First-principles data

compound & space group & system & method & volume [Å³ per atom] & experiment \\
\hline
InCu & P63/mmc & - & optB88-vdW & 19 & - \\
SnZrSe3Te & P3m1 & - & vdW-DF3-opt2 & 27 & - \\
SrAu2Si2 & I4/mmm & - & DFT (PBEsol) & 19 & volume 19.36 Å³/atom (diffraction) \\
CaCdBi & I4/mmm & - & DFT (PBEsol) & 27 & - \\
AsF4 & P1 & external pressure of 1.5 GPa & rVV10 & 13 & - \\
Sn4GeSi3 & R3m & - & r2SCAN meta-GGA & 28 & - \\
Ni2CuSn & P63/mmc & - & BEEF-vdW & 15 & Ni2CuSn (Fm-3m): volume 13.05 Å³/atom (diffraction) \\
Ga2Al2As3Bi & Fmm2 & - & PET-MAD-S 1.6 (machine-learned potential) & 25 & - \\
Cd4S3Se & I4/mmm & uniaxial strain ∥ [100]: +2% & DFT (PBEsol) & 21 & - \\
F & C2/m & - & HSE06+D3 & 16 & - \\
Ta5Fe & P4/mmm & - & r2SCAN+rVV10 & 17 & - \\
ZrNbW2N2 & Amm2 & - & r2SCAN meta-GGA & 14 & - \\